Computed values

When a sheet of Ag2CdP2S6 [C2/c] (2 layers) is calculated with HSE06+D3, the average electron effective mass is 0.21 m0.
We ran PBEsol on the (10-10) surface of Cu5Al [P-62m] (11.5 Å film) and found that its DOS near E_F (about ±0.2 eV) is 0.379 states/eV per atom.
When a neutral missing lanthanum atom in LaRh₂Cu₄ [I4/mmm, No. 139] (28-atom cell) is calculated with r2SCAN, the average outward relaxation of the first-neighbor shell around the defect is -0.096 angstrom and the max. displacement of host atoms is 0.401 angstrom.
When a (110)-oriented surface of Zr₄AuIn₃ [P4/mmm, No. 123] (11.0 Å film) is calculated with HSE06 (remark: doubtful: it includes the strain energy of another functional's geometry), the surface energy per unit area is 1.45 J m-2.
We ran rev-vdW-DF2 on RuCo2Ni3Al6 [I4mm] and found that its DOS near E_F (about ±0.4 eV) is 0.526 states/eV per atom, its near-E_F spin polarization is -0.14 % and its max. atomic spin moment m_s is 0.072 μB.
We ran HISS on a cobalt substitutional on rhodium in TiIr₆Rh [Fm-3m, No. 225] (1 in 4) and found that its DOS near E_F (about ±0.4 eV) is 0.531 states/eV per atom, its near-E_F spin polarization is 14.40 % and its max. atomic spin moment m_s is 2.426 μB.
When InGa₃Se₄ [Pm-3m, No. 221] is calculated with PBEsol, the DOS near E_F (about ±0.4 eV) is 0.366 states/eV per atom and the highest zone-center phonon frequency of the computed cell is 178.2 cm^-1.
When Cd₃Zn₃S₄Se₂ [C2, No. 5] is calculated with EV93, the average electron effective mass is 0.18 m0.
We ran LDA on a nanosheet of MnS₆F₂ [C2/m, No. 12] (1 layer) (remark: not the ground state) and found that its electron affinity χ is 4.21 eV.
When AlIn₂GaN₄ [I-4, No. 82] is calculated with LAK, the volume per atom is 13.4 Å3/atom.
We ran HSE06 on HfVO₄ [Pmc2₁, No. 26] and found that its net magnetization is 0.17 μB/atom.
When a neutral titanium-on-barium antisite in Ba₂TiRuO₆ [I4/mmm, No. 139] (30-atom cell) is calculated with r2SCAN, the average outward relaxation of the first-neighbor shell around the defect is -0.068 angstrom and the max. displacement of host atoms is 0.694 angstrom.
We ran HSE06 on a silver substitutional on mercury (site 5 of 5) in Hg₅SeTe₄ [Cm, No. 8] (1 in 15) and found that its calculated gap between the highest occupied and lowest unoccupied levels is 0.000 eV.
When the (101) surface of Nb8Ru [I4/mmm] (6.1 Å film) is calculated with GAM (remark: doubtful: it includes the strain energy of another functional's geometry), the surface energy per unit area is 3.19 J m-2.
When neutral hydrogen in an interstitial position in GaAl₃N₄ [I-42m, No. 121] (40-atom cell, from the pure elements) is calculated with PBEsol (remark: doubtful: the cell isn't fully relaxed), the formation enthalpy is 2.92 eV.
When a (010)-oriented surface of BaCaNi [P2₁/m, No. 11] (4.2 Å film) is calculated with r2SCAN, the electron work function is 2.53 eV.
When In4NP3 [Amm2] is calculated with HSE06, the calculated gap between the highest occupied and lowest unoccupied levels is 0.053 eV.
We ran PBEsol on MnCrFe4Pt2Pd4 [P-1] and found that its enthalpy of formation is -0.06 eV per atom.
We ran PBEsol+D3(BJ) on Sr₂BiSbO₆ [R3, No. 146] and found that its volume per atom is 15.4 Å3/atom.
We ran SevenNet-l3i5 (machine-learned potential) on a gold substitutional on palladium in SrPdIn₄ [P2₁/m, No. 11] (1 in 4) and found that its substitutional energy is 0.44 eV.
When Sc₃NiCu₂ [Cmmm, No. 65] is calculated with HSE06 (remark: doubtful: it includes the strain energy of another functional's geometry), the enthalpy of formation is -0.35 eV per atom.
When the (100) surface of AgCu2Al [Pmmn] (12.9 Å film) is calculated with HISS (remark: doubtful: it includes the strain energy of another functional's geometry), the surface energy per unit area is 1.26 J m-2.
We ran PBEsol on neutral lithium in an interstitial position in Cd₃Zn₂S₃Se₂ [Imm2, No. 44] (30-atom cell, from the pure elements) and found that its formation enthalpy is 0.04 eV.
When a neutral C interstitial in Pd3AgZn [C2/m] (30-atom cell, from the pure elements) is calculated with HSE06 (remark: doubtful: it includes the strain energy of another functional's geometry), the formation enthalpy is 2.00 eV.
Experiment gives BiVO4 (Pbcn) a volume of 13.44 Å³/atom (diffraction). When tetragonal scheelite BiVO₄ is calculated with HSEsol+SOC, the volume per atom is 12.3 Å3/atom.
We ran HSE06 on LaPbO [P4/nmm, No. 129] and found that its volume per atom is 24.1 Å3/atom.
When Zn₂SnGeP₄ [I-4, No. 82] is calculated with r²SCAN+rVV10, the calculated largest eigenvalue gap in the neighborhood of the Fermi level is 1.393 eV and the calculated gap between the highest occupied and lowest unoccupied levels is 1.393 eV.
We ran HSEsol on neutral hydrogen in an interstitial position in ThRuSi₃ [I4mm, No. 107] (25-atom cell) and found that its DOS near E_F (about ±0.4 eV) is 0.278 states/eV per atom.
When the (11-20) surface of InGaAlAs3 [P3m1] (6.2 Å film) is calculated with MGGAC, the electron affinity χ is 4.77 eV.
When a (100)-oriented surface of Ca₃Ir₂B [C2/c, No. 15] (9.0 Å film) is calculated with PET-OMat-S (machine-learned potential), the surface energy per unit area is 0.92 J m-2.
When a neutral missing rhodium atom in LaRhAl₄Si₂ [P4/mmm, No. 123] (32-atom cell, from the pure elements) is calculated with r2SCAN, the formation enthalpy is 4.72 eV.
When MgSc₅Ni₄ [P4/mmm, No. 123] is calculated with PBEsol, the enthalpy of formation is -0.41 eV per atom.